MnB2 (P6/mmm): calculated and measured properties

### Net moment
| source | value | notes |
|---|---|---|
| expt. | 0.0833 μB | saturation moment per atom, AlB2 type, bulk magnetic measurements |
| r2SCAN meta-GGA | 0 μB/atom | calculated |
| vdW-DF2 | 0 μB/atom | calculated |
| MS0 | 0 μB/atom | calculated |
| WC | 0 μB/atom | calculated |
| r2SCAN+rVV10 | 0 μB/atom | calculated |
| mTASK | 0 μB/atom | calculated |
| DFT (PBEsol) | 0 μB/atom | calculated |
| DFT-LDA | 0 μB/atom | calculated |
| DFT (PBE) | 0 μB/atom | calculated |
| AM05 | 0 μB/atom | calculated |
| revTPSS | 0 μB/atom | calculated |
| HSE06 hybrid DFT | 0 μB/atom | calculated |
| rSCAN | 0 μB/atom | calculated |
| rVV10+SOC | 0 μB/atom | calculated |

### Formation energy
| source | value | notes |
|---|---|---|
| expt. | -94.14 kJ/mol, or -0.3252 eV/atom | formation enthalpy, 298 K |
| optB88-vdW | -0.281 eV/atom | calculated |
| PET-OMat-S (machine-learned potential) | -0.284 eV/atom | calculated |
| revTPSS | -0.381 eV/atom | calculated |
| MS0 | -0.289 eV/atom | calculated |
| DFT (PBEsol) | -0.318 eV/atom | calculated |

### Band gap
| source | value | notes |
|---|---|---|
| expt. | 0 eV | a metal, no gap |
| DFT (PBEsol) | 0.00 eV | calculated |
| DFT (PBE) | 0.00 eV | calculated |
| PBEsol+DMFT | 0.00 eV | calculated |
| HSE06 hybrid DFT | 0.00 eV | calculated |
| rSCAN | 0.00 eV | calculated |
| revTPSS | 0.00 eV | calculated |
| mTASK | 0.00 eV | calculated |
| vdW-DF-cx+SOC | 0.00 eV | calculated |
| vdW-DF2 | 0.00 eV | calculated |
| r2SCAN meta-GGA | 0.00 eV | calculated |
| DFT-LDA | 0.00 eV | calculated |
| WC | 0.00 eV | calculated |
| rVV10+SOC | 0.00 eV | calculated |
| AM05 | 0.00 eV | calculated |

### Bulk modulus
| source | value | notes |
|---|---|---|
| expt. | 169.9 GPa | powder, X-ray diffraction in a diamond anvil cell |
| DFT (PBEsol) | 260 GPa | calculated |

### Volume
| source | value | notes |
|---|---|---|
| expt. | 7.93 Å³/atom | diffraction |
| expt. | 7.92 Å³/atom | diffraction |
| r2SCAN meta-GGA | 7.875 Å³/atom | calculated |
| AM05 | 7.388 Å³/atom | calculated |
| MS0 | 7.741 Å³/atom | calculated |
| optB88-vdW | 7.7 Å³/atom | calculated |
| r2SCAN+rVV10 | 7.857 Å³/atom | calculated |
| WC | 7.501 Å³/atom | calculated |
| PET-OMat-S (machine-learned potential) | 7.545 Å³/atom | calculated |
| SevenNet-l3i5 (machine-learned potential) | 7.492 Å³/atom | calculated |
| MACE-MPA-0 (machine-learned potential) | 7.145 Å³/atom | calculated |
| revTPSS | 7.49 Å³/atom | calculated |
| DFT (PBEsol) | 7.421 Å³/atom | calculated |
| SOGGA11 | 8.176 Å³/atom | calculated |
| DFT-LDA | 7.173 Å³/atom | calculated |

### Density
| source | value | notes |
|---|---|---|
| expt. | 5.344 g/cm³ | X-ray |
| expt. | 5.3 g/cm³ | hexagonal, 298 K |
| expt. | 5.37 g/cm³ | X-ray density |
| expt. | 5.34 g/cm³ | hexagonal, theoretical density from lattice |
| revTPSS | 5.66 g/cm³ | calculated |
| DFT (PBEsol) | 5.71 g/cm³ | calculated |